First-principles data

Compound  Symmetry  Case  experimental value  Method  Remark  Result
Li<sub>6</sub>O<sub>2</sub>ClBr  P4/mmm, No. 123  +3.6% uniaxial strain along [001]  -  GW (G0W0 from PBE)  -  calculated band gap E<sub>g</sub> 6.43 eV
ordered Cd<sub>0.5</sub>Zn<sub>0.5</sub>F<sub>2</sub>  Cmmm, No. 65  at 9 GPa  -  HSE06@PBE  -  calculated E<sub>g</sub>^dir 5.377 eV
HfTiMo<sub>2</sub>Si<sub>4</sub> (hafnium titanium molybdenum silicide)  Pmm2, No. 25  -  -  r2SCAN+rVV10  -  calculated band gap E<sub>g</sub> 0.00 eV
Mg-Pb compound Mg<sub>2</sub>Pb  Fm-3m, No. 225  -  -  DFT-PBEsol  -  lowest zone-center optical phonon frequency (negative if imaginary) 173.3 cm⁻¹
Hf<sub>2</sub>SnGeO<sub>8</sub>  Immm, No. 71  +1% biaxial strain in the (100) plane, other dimensions held  -  DFT-r2SCAN  -  E<sub>strain</sub> 3.339 meV/atom; average in-plane stress (σ<sub>xx</sub> + σ<sub>yy</sub>)/2 (tensile > 0) 4.486 GPa
ordered Hf<sub>0.5</sub>Zr<sub>0.5</sub>N  P-6m2, No. 187  on the lattice of HfTiN2  -  rSCAN  doubtful  average Fermi velocity 5.242 10⁵ m/s
DyNbS<sub>4</sub> (dysprosium niobium sulfide)  I-4m2, No. 119  -  -  MACE-MPA-0 (machine-learned potential)  -  atomic volume 26.0 A^3/atom
Si<sub>7</sub>Ge<sub>3</sub>Sn<sub>4</sub>  R3m, No. 160  at 1.5 GPa  -  DFT-r2SCAN  doubtful  density of states within about 0.4 eV of the Fermi energy 0.095 states/eV per atom
gamma-HMnO<sub>2</sub>  -  at 8 GPa  HMnO2 (P21/c): a = 5.3, b = 5.278, c = 5.307 Å (on the paper's own axes); HMnO2 (manganite, P21/c) at ambient pressure: density 4.3 g/cm³ (specific gravity)  DFT-r2SCAN  -  lattice parameter a 5.174 angstrom; unit-cell edge length b 5.115 angstrom; unit-cell parameter c 5.225 angstrom; D<sub>calc</sub> 4.614 g/cm3; average nearest-neighbour interatomic distance 1.355 angstrom; d<sub>min</sub>(H–first shell) 1.030 angstrom
Ag2CuSn  Pmm2  -  -  TPSS  doubtful: it includes the strain energy of another functional's geometry  formation energy from the elements 0.01 eV/atom
Cr<sub>2</sub>NbMoN<sub>4</sub> (chromium niobium molybdenum nitride)  P3m1, No. 156  -  -  PET-OMat-S (machine-learned potential)  -  atomic volume 9.5 A^3/atom
ScGaO<sub>3</sub> (scandium gallium oxide)  I4/mcm, No. 140  -  -  DFT-PBEsol  -  calculated band gap E<sub>g</sub> 2.58 eV